With HSE, we obtain for Na2O6TeTi in #146 ((0001) plane strained biaxially by -0.8%) a calculated Eg^dir of 4.654 eV, an energy relative to the unstrained structure of 1.554 meV per atom and a ⟨σ∥⟩ (tension positive) of -2.519 GPa. With LDA, we obtain for CaClInS in #160 a conduction-band effective mass of 0.99 m0. Calculations on AuTiZn4 in #191 with GGA-PBEsol (remark: without LO-TO splitting) yield a highest-frequency Γ mode without LO–TO splitting of 242 cm^-1. With rVV10, we obtain for SnPbSeTe in Pmc21 an a-axis length of 4.523 Å, a b-axis lattice constant of 4.561 Å, a unit-cell parameter c of 12.54 Å, a density of 6.837 g cm⁻³ and a nearest-neighbor distance averaged over all atoms of 2.905 Å. With optB88-vdW, we obtain for Li2SeSnTe3Zn in #8 a harmonic mean of the directional hole effective masses of 0.492 m0. Calculations on CoCr2 in #227 ((111) plane strained biaxially by -1.5%) with r²SCAN yield an a-axis length of 6.422 Å, a density of 8.176 g cm⁻³, a nearest-neighbor distance averaged over all atoms of 2.385 Å, a shortest Cr–neighbor distance in the first coordination shell of 2.249 Å, a first-shell Cr bond distance (max.) of 2.292 Å and a strain component in the direction normal to (111) of 1.325 %. Calculations on PtSn2Ti6 in #189 with PBEsol+DMFT yield a largest persistent d-electron local moment in the paramagnet of 0.239 μ_B, a largest instantaneous d-shell magnetic moment of 1.697 μ_B and a quasiparticle mass enhancement factor m*/mb of 1.259. Calculations on SiTa2 in #140 (+2.4% strain along the [100] axis, no transverse cell relaxation) with GGA-PBEsol yield a minimum optical phonon frequency ω_min at the Γ point (imaginary modes negative) of 105.7 cm^-1. With GGA-PBEsol, we obtain for CaCuGa2Si in #44 a formation enthalpy of -0.40 eV/atom. With SG4, we obtain for Zr3HfCN3 in I4mm an average DOS within approximately ±0.2 eV of the Fermi level of 0.277 states/eV per atom. With r²SCAN, we obtain for FrAlO2 in Fd-3m (remark: doubtful) a harmonic mean of the directional hole effective masses of 1.691 m0. Calculations on Nb2Si2Ta in #127 with r²SCAN+D3(BJ)-ATM yield an average DOS within approximately ±0.2 eV of the Fermi level of 0.556 states/eV per atom. With HSE, we obtain for GaAl3P3Sb in Cm (at 4 GPa) a calculated band gap of 1.13 eV. With HSE12, we obtain for CaTe2Zn in #162 a highest zone-center phonon frequency of the computed cell of 233.6 cm^-1. Calculations on MnTi3 in #71 (P = 4.5 GPa) with GGA-PBEsol yield a mean atomic volume of 14.3 Å3/atom. Calculations on MgTi2O4 in Fd-3m (+2% uniaxial strain along [001], other dimensions held) with HSE (remark: without LO-TO splitting) yield a highest-frequency Γ mode without LO–TO splitting of 635 cm^-1. Calculations on LuFCl2 in C2/c with GGA-PBEsol yield a mean atomic volume of 19.1 Å3/atom. Calculations on Cu2In in #63 (+1.5% biaxial strain in (001), no Poisson relaxation) with CHGNet 0.3.0 (machine-learned potential) yield an energy relative to the unstrained structure of 2.246 meV per atom and a ⟨σ∥⟩ (tension positive) of 1.474 GPa. Calculations on Co4NiPt in #191 with EAM (force field) yield an isotropic shear modulus μ (Hill approximation) of 61.76 GPa, a Young's modulus E in the Hill approximation of 168.6 GPa, a C11 of 340.4 GPa, a C12 of 181.1 GPa, a C13 of 109.3 GPa and a C33 of 387.8 GPa. With r²SCAN+rVV10, we obtain for 2H-Te2V a magnetization M of 0.33 μ_B/atom. With GGA-PBEsol, we obtain for Ga2NP in #160 ((0001) plane strained biaxially by +3%) a mean atomic volume of 16.2 Å3/atom. With GGA-PBEsol, we obtain for ScBiO3 in Cc a mean atomic volume of 13.5 Å3/atom. When ScBiO3 (C2) is measured, the volume is 13.73 Å³/atom (diffraction). Calculations on AlAs2In3Sb2 in #5 (P = 1 GPa) with HSE yield a calculated Eg^dir of 0.882 eV. Calculations on Ge2Ir6Si in #174 with GGA-PBEsol yield a compression modulus of 254 GPa. With HSE, we obtain for CuLa2PS5 in #46 a calculated band gap of 2.64 eV. Calculations on Fe2Bi2O7 in C2/m with HSE yield a calculated band gap of 0.00 eV. With r²SCAN, we obtain for CrHf4 in #87 a C33 of 221.6 GPa, a C44 of 39.22 GPa, a Poisson's ratio (Hill) of 0.366, a polycrystalline longitudinal sound velocity of 3.482 km/s, a transverse elastic wave velocity in the polycrystal of 1.602 km/s and an elastic Debye temperature θD of 197.9 K. With r²SCAN, we obtain for AgO2Pd in #47 a mean atomic volume of 13.6 Å3/atom. Calculations on Mg3Nb2O8 in #12 with mTASK yield a calculated band gap of 5.58 eV. With GGA-PBEsol, we obtain for PtAg8 in I4/mmm a minimum optical phonon frequency ω_min at the Γ point (imaginary modes negative) of 95.45 cm^-1. With LDA, we obtain for Na4AuBr2Cl in P2/m a formation enthalpy of -1.50 eV/atom. With PET-OMAD-S (machine-learned potential), we obtain for AlAs5Ga2In2 in #160 a C44 of 25.61 GPa, a Poisson's ratio (Hill) of 0.285, a Vickers hardness HV from an empirical formula of 4.458 GPa, a polycrystalline longitudinal sound velocity of 4.376 km/s, a transverse elastic wave velocity in the polycrystal of 2.399 km/s and an elastic Debye temperature θD of 272.5 K.